{"formula": "CrHfCN", "sg": "Pmma", "case": "2 + 2 superlattice", "xc": "hybrid DFT (HSE06)", "calculated bandgap [eV]": 0.00}
{"formula": "rhombohedral V2Ru3Ir3", "sg": "R-3m", "case": "m/n superlattice, m = 1, n = 1", "xc": "MACE-MPA-0 (machine-learned potential)", "arithmetic mean of the Voigt and Reuss shear moduli [GPa]": 179.0, "Hill-averaged Young's modulus [GPa]": 449.8, "VRH Poisson's ratio": 0.257, "polycrystalline P-wave velocity [km s⁻¹]": 6.136, "speed of sound (shear waves, polycrystal) [km s⁻¹]": 3.512, "Debye temperature derived from elastic moduli [K]": 481.5}
{"formula": "rhombohedral CsScO2", "sg": "R-3m", "xc": "DFT (r2SCAN)", "formation energy [eV/atom]": -2.81}
{"formula": "orthorhombic MoWPt2Pd2", "sg": "Pmm2", "case": "m/n superlattice, m = 1, n = 1", "xc": "MACE-MPA-0 (machine-learned potential)", "arithmetic mean of the Voigt and Reuss shear moduli [GPa]": 123.9, "Hill-averaged Young's modulus [GPa]": 322.5, "VRH Poisson's ratio": 0.301, "polycrystalline P-wave velocity [km s⁻¹]": 5.229, "speed of sound (shear waves, polycrystal) [km s⁻¹]": 2.789, "Debye temperature derived from elastic moduli [K]": 373.4}
{"formula": "trigonal BaGaSnH", "sg": "P3m1", "xc": "hybrid DFT (HSE06)", "electron effective mass [m_0]": 0.05}
{"formula": "Fe4Ti2SiGe", "sg": "P4/nmm", "case": "2 + 2 superlattice", "xc": "LC-ωPBE", "remark": "doubtful: differences from other cells or methods may come from unequal k-meshes, smearings or other settings", "calculated bandgap [eV]": 6.41}
{"formula": "tetragonal AgCuCdSnSe2S2", "sg": "P-4", "case": "m/n superlattice, m = 2, n = 2", "xc": "DFT (r2SCAN)", "density ρ [g/cm^3]": 5.302, "mean nearest-neighbour (NN) spacing [Å]": 2.435, "length of lattice vector a [Å]": 5.723, "lattice parameter c [Å]": 11.94, "average distance from Se to its 4 nearest neighbors [Å]": 2.572, "average distance from S to its 4 nearest neighbors [Å]": 2.468}
{"formula": "MnSeS", "sg": "P3m1", "case": "1 + 1 superlattice", "xc": "PBEsol+DMFT", "largest paramagnetic-state d-shell local moment at long times [Bohr magnetons]": 3.000, "largest instantaneous d-shell magnetic moment [Bohr magnetons]": 3.262}
{"formula": "MnSeTe", "case": "ultrathin sheet, bilayer, one layer rotated by 180°, Se directly above Se", "xc": "DFT (LDA)", "total magnetic moment per atom [μB per atom]": 0.95}
{"formula": "Li2CaPH", "sg": "Cmcm", "xc": "hybrid DFT (HSE06)", "calculated bandgap [eV]": 1.92}
{"formula": "NbPd3", "sg": "Pmmn", "xc": "SOGGA", "formation energy [eV/atom]": -0.47}
{"formula": "3R-AgScO2", "xc": "DFT (r2SCAN)", "electron effective mass [m_0]": 0.60}
{"formula": "tetragonal TiSnS4", "sg": "P-4m2", "case": "m/n superlattice, m = 2, n = 2", "xc": "PET-OMat-S (machine-learned potential)", "formation energy [eV/atom]": -0.79}
{"formula": "orthorhombic CuAgAs2S2", "sg": "Pmc2_1", "case": "m/n superlattice, m = 1, n = 1", "xc": "SG4", "density of electronic states g(E) within roughly 0.4 eV on either side of the Fermi level [states/eV per atom]": 0.112}
{"formula": "VNi3", "sg": "Pmmn", "xc": "LAK", "density of electronic states g(E) within roughly 0.4 eV on either side of the Fermi level [states/eV per atom]": 0.813}
{"formula": "orthorhombic Sr2La2CoRh", "sg": "Amm2", "case": "m/n superlattice, m = 1, n = 1", "xc": "r2SCAN+rVV10", "density of electronic states g(E) within roughly 0.4 eV on either side of the Fermi level [states/eV per atom]": 0.926}
{"formula": "orthorhombic ordered GeAs0.5P0.5", "sg": "Amm2", "case": "m/n superlattice, m = 1, n = 1", "xc": "WC", "atomic volume [Å^3/atom]": 18.9}
{"formula": "hexagonal SrNiCuSi", "sg": "P6_3mc", "xc": "hybrid DFT (HSE06)", "remark": "doubtful: it includes the strain energy of another functional's geometry", "formation energy [eV/atom]": -0.39}
{"formula": "cubic aluminium vanadate (AlVO4)", "sg": "Fd-3m", "xc": "DD-r2SCANH", "calculated bandgap [eV]": 5.33}
{"formula": "orthorhombic Ta4ReWMnCr", "sg": "Pmm2", "case": "m/n superlattice, m = 3, n = 3", "xc": "DFT (r2SCAN)", "density ρ [g/cm^3]": 16.07, "mean nearest-neighbour (NN) spacing [Å]": 2.669, "length of lattice vector a [Å]": 3.138, "unit-cell edge length b [Å]": 13.39, "lattice parameter c [Å]": 8.856}
{"formula": "orthorhombic LaAuO3", "sg": "Ama2", "xc": "rSCAN", "absorption edge at α = 10 μm⁻¹ [eV]": 2.818, "reflectance (589 nm) [%]": 20.11, "n(589 nm)": 2.626, "extinction coefficient k at 589 nm": 0.003, "n(193 nm)": 1.999, "extinction coefficient k at 193 nm": 0.917}
{"formula": "PdAuSn8", "sg": "P2/c", "case": "2 + 2 superlattice", "xc": "DFT (r2SCAN)", "calculated bandgap [eV]": 0.00}
{"formula": "CuAl2-type Ta2Ni", "sg": "I4/mcm", "xc": "PET-OMat-S (machine-learned potential)", "atomic volume [Å^3/atom]": 15.6, "lab value": "volume 15.69 Å³/atom (diffraction)"}
{"formula": "tetragonal americium oxychloride (AmOCl)", "sg": "P4/nmm", "xc": "DFT (PBEsol)", "formation energy [eV/atom]": -2.80, "lab value": "formation enthalpy -228 kcal/mol (298 K)"}